r2SCAN gives Mg$_6$Zn$_5$In (P2/m, No. 10) a volume of 18.3 Å³ per atom. Experiment gives ErRh3B2 (C2/m) a volume of 12.79 Å³/atom (diffraction). r2SCAN gives ErRh3B2 (P6/mmm) a volume of 12.9 Å³ per atom. Measurements on C6H8N10O11 (P-1) find a volume of 10.20 Å³/atom (296 K, diffraction). r2SCAN+rVV10 gives C$_6$H$_8$N$_{10}$O$_{11}$ (P$\bar{1}$, No. 2) a volume of 9.7 Å³ per atom. r2SCAN predicts that Ba$_9$Pb$_3$N$_2$ (P$\bar{3}$m1, No. 164) has a volume of 37.3 Å³ per atom. r2SCAN+rVV10 predicts that Cs$_3$AcPu$_2$Se$_6$ (C2/m, No. 12) has a volume of 35.2 Å³ per atom. r2SCAN predicts that ZrCuGe (Pnma) has a volume of 16.1 Å³ per atom. r2SCAN predicts that HfMoMn$_4$ (F$\bar{4}$3m, No. 216) has a volume of 14.9 Å³ per atom. r2SCAN predicts that CaNiAgGe$_2$ (I$\bar{4}$m2, No. 119) has a volume of 18.3 Å³ per atom.